Within SevenNet-0 (machine-learned potential), Al5CoCu3 (No. 10) (at p = 2 GPa) is found to have a volume of 15 Å³ per atom.
antimony(III) telluride (No. 166) was studied in PBE+D4, where its volume equals 31 Å³ per atom. As measured, it has a volume of 31.97 Å³/atom (302 K, diffraction).
CdHgSe2 (P-4m2) (-1% biaxial strain in the (001) plane) was studied in DFT-r2SCAN, where its volume equals 29 Å³ per atom.
FeO4Tl6 (No. 186) was studied in PBE+U, where its volume equals 27 Å³ per atom.
BaHg2Se7Si2 (No. 7) ((001) biaxial strain, ε = +3%) was studied in DFT-PBEsol, where its volume equals 30 Å³ per atom.
413 MAX phase AlN3Ti4 ((0001) biaxial strain, ε = +1%) was studied in PET-MAD-S 1.6 (machine-learned potential), where its volume equals 11 Å³ per atom. As measured, unstrained AlN3Ti4 (P63/mmc) has a volume of 11.33 Å³/atom (diffraction).
Ba2O8Si2Ti (No. 100) ((001) biaxial strain, ε = +4.5%) was studied in MACE-MPA-0 (machine-learned potential), where its volume equals 16 Å³ per atom. In experiments on unstrained Ba2O8Si2Ti (P4bm), the volume is 14.55 Å³/atom (diffraction).
O9Pb3SnTi2 (No. 123) was studied in SevenNet-l3i5 (machine-learned potential), where its volume equals 13 Å³ per atom.
Within DFT-PBEsol, Ru2GeSi (Pmn21) (-0.5% biaxial strain in the (001) plane) is found to have a volume of 14 Å³ per atom.
Within DFT-PBE, AlInSe3 (No. 167) (at p = 4 GPa) is found to have a volume of 22 Å³ per atom.
defect stannite zinc thiogallate was studied in PET-OMAD-S (machine-learned potential), where its volume equals 20 Å³ per atom.
CaCu5-type Cu5Sr (No. 191) was studied in DFT-PBEsol, where its volume equals 15 Å³ per atom. In experiments on it, the volume is 16.21 Å³/atom (diffraction).
Within DFT-r2SCAN, HfO5W (No. 6) (uniaxial [001] strain of -1.2%) is found to have a volume of 13 Å³ per atom.
Si4TaW (No. 65) was studied in DFT-r2SCAN, where its volume equals 14 Å³ per atom.
Within MACE-MPA-0 (machine-learned potential), antiperovskite InNSc3 is found to have a volume of 18 Å³ per atom. In the lab, it shows a volume of 17.60 Å³/atom (diffraction).
CoNi2Si6 (No. 71) ((001) biaxial strain, ε = -2.4%) was studied in GFN1-xTB (tight binding), where its volume equals 14 Å³ per atom.
Within non-SCC DFTB (tight binding), keatite (SiO2) (P43212) is found to have a volume of 13 Å³ per atom. Measurements on it find a volume of 13.34 Å³/atom (diffraction).
Within PET-OMat-S (machine-learned potential), L10 MnPt (remark: doubtful: it relaxed to a cell whose proportions differ from the given one's by over 8%) is found to have a volume of 15 Å³ per atom. In experiments on it, the volume is 14.66 Å³/atom (diffraction).
Within DFT-PBEsol, Pb2GaSbO6 (P4/mmm) (+2.25% uniaxial strain along [110]) is found to have a volume of 13 Å³ per atom.
Within MACE-MPA-0 (machine-learned potential), Ga2InN7Sc2Y2 (No. 44) ((010) biaxial strain, ε = -1%) is found to have a volume of 12 Å³ per atom.
Within DFT-PBEsol, Li2MoO6Ti (No. 146) is found to have a volume of 10 Å³ per atom.
Within DFT-PBE, AlCo8Nb3 (No. 160) is found to have a volume of 12 Å³ per atom.
Within DFT-PBEsol, ordered CdHf0.5Zr0.5O3 (No. 225) is found to have a volume of 14 Å³ per atom.
ordered Ta0.5Nb0.5N (No. 156) (at p = 2.5 GPa) was studied in DFT-r2SCAN, where its volume equals 13 Å³ per atom.